Calculated properties

compound & symmetry & case & experiment & functional & remark & result \\
\hline
Al$_2$B$_6$N$_5$P$_3$ & P3m1, no. 156 & (0001) biaxial strain, ε = -1.5% & - & r2SCAN & - & a 2.909 Å; c-axis lattice parameter 19.77 Å; mass density 3.230 g cm⁻³; average nearest-neighbour interatomic distance 1.699 Å; shortest center-to-vertex distance in the N coordination polyhedron 1.560 Å; distance from nitrogen to the furthest atom in its first coordination sphere 1.875 Å \\
CoPt3 & C2/m & +3.6% biaxial strain in the (001) plane & - & r2SCAN & - & a 9.417 Å; lattice parameter b 2.842 Å; c-axis lattice parameter 4.602 Å; mass density 17.84 g cm⁻³; average nearest-neighbour interatomic distance 2.702 Å; shortest center-to-vertex distance in the Pt coordination polyhedron 2.699 Å \\
Cu2MnSiSe4 & I-42m & -0.8% biaxial strain in the (001) plane & - & HSE06 & - & a 5.634 Å; c-axis lattice parameter 11.09 Å; mass density 4.964 g cm⁻³; average nearest-neighbour interatomic distance 2.361 Å; shortest center-to-vertex distance in the Se coordination polyhedron 2.292 Å; distance from selenium to the furthest atom in its first coordination sphere 2.570 Å \\
Bi$_2$Pt$_2$Pd & R$\bar{3}$m, no. 166 & (0001) biaxial strain, ε = +2% & - & r2SCAN & - & a 4.283 Å; c-axis lattice parameter 20.54 Å; mass density 13.96 g cm⁻³; average nearest-neighbour interatomic distance 2.774 Å; shortest center-to-vertex distance in the Bi coordination polyhedron 2.769 Å; distance from bismuth to the furthest atom in its first coordination sphere 2.918 Å \\
FeIr7 & Fm-3m & at 5 GPa & - & r2SCAN & not the ground state & a 7.628 Å; mass density 20.97 g cm⁻³; average nearest-neighbour interatomic distance 2.697 Å; shortest center-to-vertex distance in the Ir coordination polyhedron 2.697 Å; distance from iridium to the furthest atom in its first coordination sphere 2.697 Å; ΔV/V$_0$ -1.394 % \\
Sr4ZnCdBi4 & Cm & +3.6% biaxial strain in the (001) plane & - & r2SCAN & - & a 18.70 Å; lattice parameter b 5.004 Å; c-axis lattice parameter 7.649 Å; mass density 6.330 g cm⁻³; average nearest-neighbour interatomic distance 3.139 Å; shortest center-to-vertex distance in the Cd coordination polyhedron 3.002 Å \\
ordered InP$_{0.25}$As$_{0.25}$Sb$_{0.5}$ & R3m, no. 160 & - & - & r2SCAN & - & a 4.443 Å; c-axis lattice parameter 43.62 Å; mass density 5.403 g cm⁻³; average nearest-neighbour interatomic distance 2.677 Å; shortest center-to-vertex distance in the In coordination polyhedron 2.570 Å; distance from indium to the furthest atom in its first coordination sphere 2.837 Å \\
M-yttrium tantalate & - & P = 4.5 GPa & YTaO4 (C2/c): b = 10.931 Å (powder X-ray diffraction, on the paper's own axes); YTaO4 (phase not stated) at ambient pressure: density 7.5 g/cm³ (Nb-activated phosphor) & HSE06 & - & a 6.917 Å; lattice parameter b 10.82 Å; c-axis lattice parameter 5.018 Å; mass density 7.766 g cm⁻³; average nearest-neighbour interatomic distance 1.951 Å; shortest center-to-vertex distance in the O coordination polyhedron 1.854 Å \\